Calculated properties

Ba<sub>3</sub>PtAl<sub>10</sub>O<sub>20</sub> (barium platinum aluminum oxide) [C2/m, #12] by r2SCAN meta-GGA -> electronic contribution to the dielectric constant 3.19, ionic dielectric constant 6.72, real part of the refractive index 1.79, birefringence Δn 0.047, sub-gap reflectivity R 0.080, electronic polarizability α<sub>e</sub> 42.8 Å³ per formula unit
CrTmTeO<sub>6</sub> [P-31c, #163] by r2SCAN+U and HSE06 -> electronic contribution to the dielectric constant 3.82, ionic dielectric constant 7.83, real part of the refractive index 1.95, birefringence Δn 0.161, sub-gap reflectivity R 0.104, electronic polarizability α<sub>e</sub> 12.4 Å³ per formula unit
CsIn3 [I-4m2] by r2SCAN meta-GGA -> electronic contribution to the dielectric constant 36.2, ionic dielectric constant 4.81, real part of the refractive index 6.01, birefringence Δn 1.578, sub-gap reflectivity R 0.511, electronic polarizability α<sub>e</sub> 31.5 Å³ per formula unit
Sr2(Se2O5)(SeO3) [P-1] by r2SCAN meta-GGA -> electronic contribution to the dielectric constant 2.99, ionic dielectric constant 5.14, real part of the refractive index 1.73, birefringence Δn 0.165, sub-gap reflectivity R 0.071, electronic polarizability α<sub>e</sub> 21.0 Å³ per formula unit
BiAgOF<sub>2</sub> [Cmcm, #63] by HSE06 hybrid DFT -> electronic contribution to the dielectric constant 3.87, real part of the refractive index 1.97, birefringence Δn 0.167, sub-gap reflectivity R 0.106, electronic polarizability α<sub>e</sub> 9.01 Å³ per formula unit
CuCoGaO4 [Imma] by HSE06 hybrid DFT -> electronic contribution to the dielectric constant 6.94, real part of the refractive index 2.63, birefringence Δn 0.236, sub-gap reflectivity R 0.202, electronic polarizability α<sub>e</sub> 11.4 Å³ per formula unit
dirubidium chromate [Pnma, #62] by r2SCAN meta-GGA -> electronic contribution to the dielectric constant 2.69, ionic dielectric constant 3.91, real part of the refractive index 1.64, birefringence Δn 0.012, sub-gap reflectivity R 0.059, electronic polarizability α<sub>e</sub> 11.2 Å³ per formula unit [lab value: refractive index 1.71 (orthorhombic, at 589 nm)]
MgCd4O5 [I-4] by HSE06 hybrid DFT -> electronic contribution to the dielectric constant 4.14, real part of the refractive index 2.03, birefringence Δn 0.002, sub-gap reflectivity R 0.116, electronic polarizability α<sub>e</sub> 18.6 Å³ per formula unit
IrSiTe [P2<sub>1</sub>/c, #14] by r2SCAN meta-GGA -> electronic contribution to the dielectric constant 16.6, ionic dielectric constant 5.57, real part of the refractive index 4.07, birefringence Δn 0.348, sub-gap reflectivity R 0.367, electronic polarizability α<sub>e</sub> 11.7 Å³ per formula unit
NaCaSiO<sub>4</sub>H [P2<sub>1</sub>, #4] by HSE06 hybrid DFT -> electronic contribution to the dielectric constant 2.55, real part of the refractive index 1.60, birefringence Δn 0.041, sub-gap reflectivity R 0.053, electronic polarizability α<sub>e</sub> 7.55 Å³ per formula unit
Na2SnF6 [P42/mnm] by HSE06 hybrid DFT -> electronic contribution to the dielectric constant 1.86, real part of the refractive index 1.36, birefringence Δn 0.010, sub-gap reflectivity R 0.024, electronic polarizability α<sub>e</sub> 6.80 Å³ per formula unit
ZnFeAlO4 [Imma] by HSE06 hybrid DFT -> electronic contribution to the dielectric constant 3.94, real part of the refractive index 1.99, birefringence Δn 0.096, sub-gap reflectivity R 0.109, electronic polarizability α<sub>e</sub> 8.35 Å³ per formula unit
alpha-cristobalite silicon dioxide by HSE06 hybrid DFT -> electronic contribution to the dielectric constant 2.17, real part of the refractive index 1.47, birefringence Δn 0.004, sub-gap reflectivity R 0.036, electronic polarizability α<sub>e</sub> 2.87 Å³ per formula unit [lab value: electronic permittivity 2.2 (along c), refractive index 1.487 (low-cristobalite, at 589 nm, 298 K, synthetic, mean index, white light, immersion), size of the birefringence 0.003 (α-cristobalite, single crystal, average value for the natural mineral)]
ThRu4P12 [Im-3] by r2SCAN meta-GGA -> electronic contribution to the dielectric constant 17.7, ionic dielectric constant 19.7, real part of the refractive index 4.21, birefringence Δn 0.000, sub-gap reflectivity R 0.379, electronic polarizability α<sub>e</sub> 53.3 Å³ per formula unit
PbGaO<sub>4</sub>B [Pnma, #62] by HSE06 hybrid DFT -> electronic contribution to the dielectric constant 3.89, real part of the refractive index 1.97, birefringence Δn 0.110, sub-gap reflectivity R 0.107, electronic polarizability α<sub>e</sub> 10.1 Å³ per formula unit
AlSbSe3 [Cmc21] by r2SCAN and r2SCAN+rVV10 -> electronic contribution to the dielectric constant 8.30, ionic dielectric constant 12.9, real part of the refractive index 2.88, birefringence Δn 0.546, sub-gap reflectivity R 0.235, electronic polarizability α<sub>e</sub> 23.3 Å³ per formula unit
ZrBaSeS<sub>2</sub> [P4/mmm, #123] by r2SCAN and r2SCAN+rVV10 (remark: has imaginary modes) -> electronic contribution to the dielectric constant 9.21, real part of the refractive index 3.04, birefringence Δn 0.001, sub-gap reflectivity R 0.254, electronic polarizability α<sub>e</sub> 23.1 Å³ per formula unit, highest polar LO phonon frequency 431 cm⁻¹
KLa2NbO6 [C2/m] by r2SCAN meta-GGA -> electronic contribution to the dielectric constant 3.88, ionic dielectric constant 10.7, real part of the refractive index 1.97, birefringence Δn 0.041, sub-gap reflectivity R 0.107, electronic polarizability α<sub>e</sub> 18.5 Å³ per formula unit
Mg2Ta2VO8 [C2/c] by HSE06 hybrid DFT -> electronic contribution to the dielectric constant 4.06, real part of the refractive index 2.01, birefringence Δn 0.066, sub-gap reflectivity R 0.113, electronic polarizability α<sub>e</sub> 17.6 Å³ per formula unit
In<sub>5</sub>P<sub>3</sub>S<sub>3</sub> [Pmm2, #25] by r2SCAN and r2SCAN+rVV10 -> electronic contribution to the dielectric constant 7.22, ionic dielectric constant 4.41, real part of the refractive index 2.69, birefringence Δn 0.052, sub-gap reflectivity R 0.209, electronic polarizability α<sub>e</sub> 46.5 Å³ per formula unit
nickel dinitrate [Pa-3, #205] by HSE06 hybrid DFT -> electronic contribution to the dielectric constant 2.79, real part of the refractive index 1.67, birefringence Δn 0.000, sub-gap reflectivity R 0.063, electronic polarizability α<sub>e</sub> 9.06 Å³ per formula unit
Sr<sub>2</sub>PdIrO<sub>6</sub> (strontium palladium iridium oxide) [C2/m, #12] by r2SCAN and HSE06 -> electronic contribution to the dielectric constant 6.71, ionic dielectric constant 9.50, real part of the refractive index 2.59, birefringence Δn 0.435, sub-gap reflectivity R 0.196, electronic polarizability α<sub>e</sub> 21.2 Å³ per formula unit
BaNbSbO6 [P-31c] by HSE06 hybrid DFT -> electronic contribution to the dielectric constant 3.51, real part of the refractive index 1.87, birefringence Δn 0.228, sub-gap reflectivity R 0.092, electronic polarizability α<sub>e</sub> 15.5 Å³ per formula unit
potassium yttrium polyphosphate [P2<sub>1</sub>, #4] by HSE06 hybrid DFT -> electronic contribution to the dielectric constant 2.52, real part of the refractive index 1.59, birefringence Δn 0.019, sub-gap reflectivity R 0.052, electronic polarizability α<sub>e</sub> 19.0 Å³ per formula unit